Simulation summary

* Co in Fm-3m, cubic: optB88-vdW elastic constant C44 140.1 GPa, highest spin moment of any atom 1.597 μB, isotropic Poisson ratio (VRH) 0.306, polycrystalline longitudinal elastic wave velocity vl 6.172 km/s, polycrystalline transverse sound velocity 3.263 km/s, Debye temperature derived from elastic moduli 490.7 K [observed: C44 = 92 GPa (298 K), Poisson's ratio = 0.337 (β (fcc), 298 K), Debye temperature = 410 K (cubic); Co (cubic close-packed (fcc), nanocrystalline, Fm-3m): ordered moment = 1.8 μB (film, 21.6 nm, for Co, 300 K, SQUID magnetometry); Co (hcp, P63/mmc): longitudinal speed of sound = 5730 m/s, or 5.73 km/s (293 K), transverse speed of sound = 3.037 km/s (polycrystal)]
* LiAlBr4 (lithium aluminum bromide) in Cmmm, orthorhombic, (100) facet, film thickness 4.2 Å: DFT (PBEsol) work function 5.96 eV